{"compound": "monoclinic ReWS4", "space_group": "Cm, No. 8", "method": "GGA-PBEsol", "remark": "doubtful: it includes the strain energy of another functional's geometry", "ΔH_f [eV/atom]": -0.72}
{"compound": "tetragonal Ga2Ni5FeN2", "space_group": "I4/mmm, No. 139", "method": "PET-OMat-S (machine-learned potential)", "ΔH_f [eV/atom]": -0.17}
{"compound": "orthorhombic ZrHfSiGe", "space_group": "Pmn2_1, No. 31", "method": "GGA-PBE", "remark": "doubtful: it includes the strain energy of another functional's geometry", "ΔH_f [eV/atom]": -0.80}
{"compound": "rhombohedral Mo2P2O", "space_group": "R-3m, No. 166", "method": "DFT-LDA", "ΔH_f [eV/atom]": -0.53}
{"compound": "GaAl3PAs3", "space_group": "R3m", "method": "r2SCAN meta-GGA", "remark": "doubtful: it includes the strain energy of another functional's geometry", "ΔH_f [eV/atom]": -0.59}
{"compound": "rhombohedral ZnGeN2", "space_group": "R3m, No. 160", "method": "GGA-PBE", "ΔH_f [eV/atom]": 0.02}
{"compound": "ScCoSi", "space_group": "Fmmm", "method": "PET-OMat-S (machine-learned potential)", "ΔH_f [eV/atom]": -0.38}
{"compound": "rhombohedral BiLiO3", "space_group": "R-3, No. 148", "method": "PBE+D3(BJ)", "remark": "doubtful: it includes the strain energy of another functional's geometry", "ΔH_f [eV/atom]": -1.27}
{"compound": "D019 CdMg3", "method": "GGA-PBEsol", "remark": "doubtful: it includes the strain energy of another functional's geometry", "ΔH_f [eV/atom]": -0.08, "experiment": "formation enthalpy = -22.6 kJ/mol for CdMg3, or -0.0586 eV/atom (298 K)"}
{"compound": "ZrPtGe2", "space_group": "Pmn21", "method": "PET-MAD-S 1.6 (machine-learned potential)", "ΔH_f [eV/atom]": -0.60}
{"compound": "orthorhombic TiHfS4", "space_group": "Cmmm, No. 65", "method": "PET-MAD-S 1.6 (machine-learned potential)", "ΔH_f [eV/atom]": -1.55}
{"compound": "InGa2Sb3", "space_group": "Cm", "method": "SevenNet-0 (machine-learned potential)", "ΔH_f [eV/atom]": -0.13}
{"compound": "orthorhombic Zr3TiHfN5", "space_group": "Imm2, No. 44", "method": "PET-OMat-S (machine-learned potential)", "ΔH_f [eV/atom]": -1.79}
{"compound": "trigonal LuLaO3", "space_group": "P3m1, No. 156", "method": "GGA-PBE", "ΔH_f [eV/atom]": -3.48}
{"compound": "Cd2HgSeTe2", "space_group": "Imm2", "method": "GGA-PBE", "ΔH_f [eV/atom]": -0.39}
{"compound": "monoclinic SnSi5", "space_group": "Pm, No. 6", "method": "RPBE", "remark": "doubtful: it includes the strain energy of another functional's geometry", "ΔH_f [eV/atom]": 0.11}
{"compound": "orthorhombic InNiPdSb", "space_group": "Pmn2_1, No. 31", "method": "r2SCAN+rVV10", "remark": "doubtful: it includes the strain energy of another functional's geometry", "ΔH_f [eV/atom]": -0.32}
{"compound": "trigonal Cd2SSe", "space_group": "P3m1, No. 156", "method": "GGA-PBEsol", "ΔH_f [eV/atom]": -0.60}
{"compound": "tetragonal NbTiHf2O8", "space_group": "I-4m2, No. 119", "method": "GGA-PBEsol", "remark": "doubtful: it includes the strain energy of another functional's geometry", "ΔH_f [eV/atom]": -3.10}
{"compound": "trigonal Ge2SbGaTe5", "space_group": "P3m1, No. 156", "method": "DFT-LDA", "remark": "doubtful: it includes the strain energy of another functional's geometry", "ΔH_f [eV/atom]": -0.06}
{"compound": "ZrSn3Se8", "space_group": "P-3m1", "method": "PBE+D3(BJ)", "ΔH_f [eV/atom]": -0.57}
{"compound": "hexagonal Co3Ti3GeSi2", "space_group": "P-6, No. 174", "method": "MACE-MPA-0 (machine-learned potential)", "ΔH_f [eV/atom]": -0.73}
{"compound": "M-TaYO4", "method": "r2SCAN+D3(BJ)-ATM", "ΔH_f [eV/atom]": -3.59, "experiment": "formation enthalpy = -2067 kJ/mol, or -3.571 eV/atom (powder, 298 K, oxide melt solution calorimetry)"}
{"compound": "monoclinic BiSb3Se2Te4", "space_group": "Cm, No. 8", "method": "PBE+D3(BJ)", "ΔH_f [eV/atom]": -0.22}
{"compound": "monoclinic Al8LaK", "space_group": "C2/m, No. 12", "method": "GGA-PBE", "ΔH_f [eV/atom]": -0.16}
{"compound": "monoclinic VTaH", "space_group": "Cm, No. 8", "method": "WC", "remark": "doubtful: it includes the strain energy of another functional's geometry", "ΔH_f [eV/atom]": -0.22}
{"compound": "orthorhombic SnHf2GeO8", "space_group": "Immm, No. 71", "method": "DFT-LDA", "remark": "doubtful: it includes the strain energy of another functional's geometry", "ΔH_f [eV/atom]": -2.91}
{"compound": "cubic ReSTe", "space_group": "F-43m, No. 216", "method": "PET-OMat-S (machine-learned potential)", "ΔH_f [eV/atom]": -0.41}
{"compound": "hexagonal PdPtGe", "space_group": "P-62m, No. 189", "method": "PET-OMat-S (machine-learned potential)", "ΔH_f [eV/atom]": -0.49}
{"compound": "monoclinic MoGeSi", "space_group": "P2_1/m, No. 11", "method": "GGA-PBEsol", "remark": "doubtful: it includes the strain energy of another functional's geometry", "ΔH_f [eV/atom]": -0.39}
{"compound": "triclinic Y3Na3Se2S4", "space_group": "P-1, No. 2", "method": "rVV10", "remark": "doubtful: it includes the strain energy of another functional's geometry", "ΔH_f [eV/atom]": -1.93}
{"compound": "rhombohedral Au3Rb2KSb2", "space_group": "R-3m, No. 166", "method": "r2SCAN+D3(BJ)", "ΔH_f [eV/atom]": -0.51}